First-principles data

NbReSe$_{2}$Te$_{2}$ (P3m1, No. 156) by r2SCAN+rVV10 (remark: doubtful: two programs disagree under rVV10) → electronic density of states near the Fermi level (within about 0.2 eV) 0.515 states/eV per atom, max. atomic spin moment m$_{s}$ 0.647 Bohr magnetons
D022 TaAl3 (I4/mmm) by DFT (LDA) → cell volume per atom 15.2 Å³/atom; vs measured: volume 15.75 Å³/atom (293 K, diffraction)